1. Li5ThO5 (space group C2/m): r²SCAN magnetic moment per atom 0.09 μB/atom
2. Nb3Fe4Ge4 (space group Immm): r²SCAN magnetic moment per atom 0.00 μB/atom
3. MnPdAu2 (space group I-4m2): r²SCAN magnetic moment per atom 1.13 μB/atom
4. Zr3Co (space group Pnma): r²SCAN magnetic moment per atom 0.00 μB/atom
5. K4Cr2O7 (space group C2): r2SCAN+U magnetic moment per atom 0.15 μB/atom
6. BiU3N4 (space group P4/mmm): r²SCAN magnetic moment per atom 0.13 μB/atom
7. SnGeMoO6 (space group P42nm): r²SCAN magnetic moment per atom 0.00 μB/atom
8. Fe3Co (space group P21/m): r²SCAN magnetic moment per atom 2.46 μB/atom [experiment: Fe0.75Co0.25 (alloy, Im-3m): saturation moment per atom 2.45 μB (magnetization)]